Simulation summary

HSE06 run on rhombohedral sodium yttrium sulfide NaYS2 (space group No. 166) finished: calculated minimum vertical band gap = 4.154 eV
r²SCAN+D4 run on rhombohedral silver barium thallium iodide AgBa2TlI6 (space group No. 146) (remark: doubtful) finished: me* = 0.82 m_0
PBEsol+DMFT run on orthorhombic V-W compound VW (space group No. 67) finished: calculated band-gap energy = 0.0 eV
PET-OMAD-S+D3(BJ) (machine-learned potential) run on orpiment (As2S3) (remark: doubtful: it relaxed to a cell whose proportions differ from the given one's by over 8%) finished: formation energy from the elements = -0.2 eV atom⁻¹; vs experimental value: formation enthalpy -83 kJ/mol, or -0.172 eV/atom (orpiment, single crystal, 298 K)
HSE06+D3(BJ) run on monoclinic hafnium tin selenide HfSn2Se6 (space group No. 12) (remark: doubtful: it includes the strain energy of another functional's geometry) finished: formation energy from the elements = -0.8 eV atom⁻¹
MS2 run on Na2SrBiF (space group P4/mmm) finished: mean atomic volume = 24 Å3/atom
PBEsol run on rhombohedral In4BAs4Sb (space group No. 160) finished: formation energy from the elements = 0.0 eV atom⁻¹
PBEsol run on hexagonal scandium cobalt aluminum silicide Sc3CoAl3Si2 (space group No. 189) finished: calculated band-gap energy = 0.0 eV
r2SCAN run on hexagonal Cu-Zn compound Cu3Zn (space group No. 187) finished: mean atomic volume = 12 Å3/atom
HISS run on hexagonal Hf-Ti compound HfTi2 (space group No. 191), lattice parameters set to HfZr2 values (remark: without LO-TO splitting) finished: highest-frequency Γ mode without LO–TO splitting = 158 cm^-1
PBEsol run on Zr3TaC2N2 (space group R-3m), +1.5% biaxial strain in the (0001) plane (remark: without LO-TO splitting) finished: highest-frequency Γ mode without LO–TO splitting = 646 cm^-1
GW (G0W0 from HSE06) run on Sc2S2Te (space group Immm), +3% biaxial strain in the (100) plane finished: calculated minimum vertical band gap = 2.727 eV
PET-MAD-S 1.6 (machine-learned potential) run on rhombohedral ordered Cd0.8Zn0.2S0.2Te0.8 (space group No. 160), under biaxial strain of -1.5% in the (11-20) plane (remark: without LO-TO splitting) finished: highest-frequency Γ mode without LO–TO splitting = 274 cm^-1
PBEsol run on monoclinic SnCdHgZnS4 (space group No. 6) finished: total (electronic + ionic) dielectric constant = 10
r2SCAN run on cubic indium manganese mercury fluoride In2MnHgF6 (space group No. 225) finished: mean atomic volume = 19 Å3/atom
SevenNet-0 (machine-learned potential) run on monoclinic Na2HgSiS3Se (space group No. 8) finished: lowest Γ-point phonon frequency excluding acoustic modes (imaginary reported as negative) = 44.10 cm^-1
GW (G0W0 from HSE06) run on trigonal rubidium palladium carbide Rb2PdC2 (space group No. 164), lattice parameters set to K2PdC2 values finished: calculated band-gap energy = 3.0 eV; vs experimental value: Rb2PdC2 (P-3m1): optical gap 2.77 eV (at the absorption edge's inflection point, at an unstated temperature, by diffuse reflectance, on a powder)
HSE06 run on tetragonal Nb-Pd compound NbPd4 (space group No. 87), under biaxial strain of -1.5% in the (001) plane finished: calculated band-gap energy = 0.0 eV
SevenNet-0 (machine-learned potential) run on rhombohedral Nb-Co-Ir compound Nb2CoIr3 (space group No. 166) finished: mean atomic volume = 15 Å3/atom
PET-OMAD-S (machine-learned potential) run on tetragonal molybdenum ruthenium silicide MoRu3Si2 (space group No. 123) (remark: without LO-TO splitting) finished: highest-frequency Γ mode without LO–TO splitting = 417 cm^-1
rVV10 run on Pt4TeS3 (space group Pm) (remark: without LO-TO splitting) finished: highest-frequency Γ mode without LO–TO splitting = 307 cm^-1
PET-OMat-S (machine-learned potential) run on tetragonal MgCu2GeSe4 (space group No. 121) finished: bulk elastic modulus = 56 GPa
r2SCAN run on tetragonal rubidium manganese chloride Rb2MnCl4 (space group No. 139) finished: mean atomic volume = 29 Å3/atom; vs experimental value: volume 29.40 Å³/atom (diffraction)
PET-MAD-S 1.6 (machine-learned potential) run on trigonal GaB2NP2 (space group No. 156) finished: formation energy from the elements = -0.5 eV atom⁻¹